| Formula | Space group | System | Theory | Remark | Result | measured |
|---|---|---|---|---|---|---|
| SbNbS4 | I-4, No. 82 | - | PBE+D3(BJ) | - | hole mass (harmonic mean over directions) 0.495 m_e | - |
| MgZnF4 | I41/amd, No. 141 | external pressure of 5 GPa | PBE+D3 | - | theoretical smallest direct gap 4.838 eV | - |
| PbTe | Fm-3m, No. 225 | external pressure of 4 GPa | PET-OMat-S (machine-learned potential) | - | shear modulus (Hill average) 20.19 GPa; Young's modulus (Hill average) 53.54 GPa; elastic constant C11 132.0 GPa; elastic constant C12 10.80 GPa; elastic constant C44 7.54 GPa; Poisson's ratio (Hill average) 0.326 | PbTe (Fm-3m) at ambient pressure: shear modulus = 21.1 GPa (300 K, from measured sound speeds, ultrasonic pulse-echo), Young's modulus = 58 GPa, C12 = 7.64 GPa (single crystal, 303.2 K), C44 = 13 GPa (302 K, ultrasonic pulse-echo), Poisson's ratio = 0.256 (isotropic average of measured elastic constants); PbTe (altaite, Fm-3m) at ambient pressure: C11 = 105.3 GPa (298 K) |
| GaAl2NP2 | I-4m2, No. 119 | - | PET-OMAD-S (machine-learned potential) | - | volume 16.3 Å³/atom | - |
| rhombohedral Al4C3 | R-3m, No. 166 | +1% strain applied along the [0001] axis | DFT-PBEsol | - | energy relative to the unstrained cell 1.241 meV/atom; uniaxial stress, positive in tension 3.477 GPa | - |
| SiGe | P21/m, No. 11 | (001)-plane biaxial strain: -2.4% | DFT-PBEsol | - | energy relative to the unstrained cell 14.53 meV/atom; mean in-plane stress, positive in tension -4.340 GPa | - |
| FeCoMn2 | F-43m, No. 216 | - | PET-OMat-S (machine-learned potential) | - | shear modulus (Hill average) 61.05 GPa; Young's modulus (Hill average) 163.8 GPa; elastic constant C11 199.3 GPa; elastic constant C12 159.5 GPa; elastic constant C44 123.5 GPa; Poisson's ratio (Hill average) 0.342 | - |
| LiNbO3-type LiTaO3 | - | (11-20)-plane biaxial strain: +1.2% | DFT-PBEsol | - | theoretical smallest direct gap 3.609 eV | unstrained LiTaO3 (R3c): smallest direct gap = 4.9 eV (298 K) |
| Ga2BP3 | Imm2, No. 44 | (001)-plane biaxial strain: -3% | PBEsol+D3(BJ) | - | mean electron mass 0.28 m_e | - |
| NiO | R-3m, No. 166 | (11-20)-plane biaxial strain: +1.2% | rigid-ion Morse (force field) | - | volume 9.3 Å³/atom | unstrained NiO (Fm-3m): volume = 9.11 Å³/atom (diffraction) |
| ZnGeN2 | R3m | - | DFT-r2SCAN | without LO-TO splitting | top optical phonon 793 cm-1 | ZnGeN2 (Pna21): highest zone-centre phonon = 785.9 cm⁻¹ (single crystal, polarized micro-Raman) |
| CdF2 | - | freestanding sheet, +3% in-plane biaxial strain | DFT-HSE06 | - | electron affinity 4.32 eV | - |
| PbCdSSe | R3m, No. 160 | (0001)-plane biaxial strain: +1.5% | LAK | - | hole mass (harmonic mean over directions) 0.607 m_e | - |
| wurtzite CdSe | P63mc, No. 186 | (0001)-plane biaxial strain: -1.2% | DFT-r2SCAN | - | hole mass (harmonic mean over directions) 0.270 m_e; energy relative to the unstrained cell 2.409 meV/atom; mean in-plane stress, positive in tension -1.007 GPa | unstrained CdSe (P63mc): hole mass = 0.6 m_e (density-of-states) |
| Li2CaZrO4 | P-3m1, No. 164 | - | SevenNet-l3i5 (machine-learned potential) | doubtful: it includes the strain energy of another functional's geometry | energy of formation -2.46 eV/atom | - |
| Mo2Co21C6 | Fm-3m, No. 225 | - | DFT-PBE | - | volume 9.5 Å³/atom | - |
| CdMnTe2 | Cm, No. 8 | under +2.25% shear between [100] and [010] | RPBE | - | theoretical band gap 1.07 eV | unstrained CdMnTe2 (alloy, F-43m): band gap = 2.1 eV (293 K, optical absorption edge) |
| TiTaSi2 | R-3m, No. 166 | - | WC | - | theoretical band gap 0.00 eV | - |
| Cd2SSe | P-4m2 | - | vdW-DF-cx | - | theoretical smallest direct gap 0.829 eV | - |
| In2GeSiO7 | Cm, No. 8 | (010) biaxial strain, ε_∥ = +2.4%, ε_⊥ = 0 | DFT-PBE | - | mean in-plane stress, positive in tension 6.758 GPa | - |
| PtSe2 | - | sheet, +1% biaxial strain in its plane | SevenNet-0 (machine-learned potential) | - | lowest optical phonon at the zone centre (negative if imaginary) 113.2 cm⁻¹ | - |
| ilmenite ZnSnO3 | - | - | rigid-ion Morse (force field) | - | energy relative to the R3c structure 87.30 meV/atom | - |
| W3Mn3B4 | Amm2, No. 38 | +3% strain applied along the [001] axis | MACE-MPA-0 (machine-learned potential) | - | volume 10.1 Å³/atom | - |
| GeF2 | Pnma, No. 62 | - | PBE+D3(BJ) | - | volume 16.4 Å³/atom | GeF2 (P212121): volume = 16.73 Å³/atom (diffraction) |